Computed values

crystal, symmetry, case, measured, theory, remark, result
FePd3, I4/mmm, "Mo_Fe defect, 1 in 8", -, MACE-MPA-0 (machine-learned potential), -, energy of substitution 0.2 eV
rhombohedral nickel carbide, -, "Cl_C defect, 25% Cl", -, PBEsol+DMFT, -, maximum PM-phase persistent d-shell moment 0.090 μ_B; maximum instantaneous local moment of a d shell 1.053 μ_B
Sn6S2SeTe3 (010) surface, C2/m, 12.9 Å film, -, HISS, -, ionization potential (IP) 4.8 eV
Ba4SeTe3, Pmmm, "Sb_Te defect (site 2 of 2), 1 in 12", -, PET-OMat-S (machine-learned potential), -, energy of substitution 2.2 eV
MoCuAl2, P4/mmm, "In substituting for Al, 25% In", -, r²SCAN, -, c 3.576 Å; mean dopant–neighbour distance over the 12 closest atoms 2.767 Å; ΔV_atom/V_atom 6.211 %
ScCo, Pm-3m, "(110) surface, 10.9 Å film", -, r2SCAN+rVV10, -, workfunction 4.2 eV
Ta2NbW3, C2/m, "Mo_Ta defect (site 2 of 3), 1 in 12", -, GGA-PBEsol, -, energy of substitution -0.1 eV
Pd6Te5S, R32, -, -, HSE, -, theoretical electronic band gap 0.0 eV
D024 TiPd3, -, "As_Ti defect (site 2 of 2), 8.33% As", -, EV93, "doubtful: the average over energy may be far from the value at the Fermi level itself, and can even change the other way", electronic DOS in a window of about ±0.4 eV centered on the Fermi energy 0.434 states/eV per atom
K2ScRuO6, Fm-3m, -, -, r2SCAN+rVV10, -, electronic DOS in a window of about ±0.4 eV centered on the Fermi energy 0.389 states/eV per atom
Ca6Mg5Al, C2/m, "neutral V_Ca defect (next to 1 Al, 6 Ca and 7 Mg), 24-atom cell, from the pure elements", -, HSE, doubtful: it includes the strain energy of another functional's geometry, defect formation enthalpy ΔHf 0.9 eV
clinopyroxene CaFeGe2O6, -, -, "ordered moment 4.4 μB (for Fe, 4 K, neutron powder diffraction)", BLYP, -, electronic DOS in a window of about ±0.4 eV centered on the Fermi energy 0.270 states/eV per atom; spin polarization around the Fermi energy -97.21 %; maximum spin magnetic moment on a single atom 3.610 μ_B
SnPt3S5Te3, P1, -, -, optB88-vdW, -, electronic DOS in a window of about ±0.4 eV centered on the Fermi energy 0.227 states/eV per atom
Nb6Mo (100) surface, C2/m, 5.1 Å film, -, HSE, -, electronic DOS in a window of about ±0.2 eV centered on the Fermi energy 1.005 states/eV per atom
Ga2Te5, I4/m, "Pd substituting for Ga, 1 in 8", "Ga2Te5 (I4/m): smallest direct gap 1.36 eV (film, optical absorption corrected for scattering)", HSE, -, theoretical largest energy gap near the Fermi level 0.956 eV; theoretical occupied-unoccupied gap 0.000 eV
BaPtGa (001) surface, P213, 13.6 Å film, -, HSE, -, theoretical electronic band gap 0.0 eV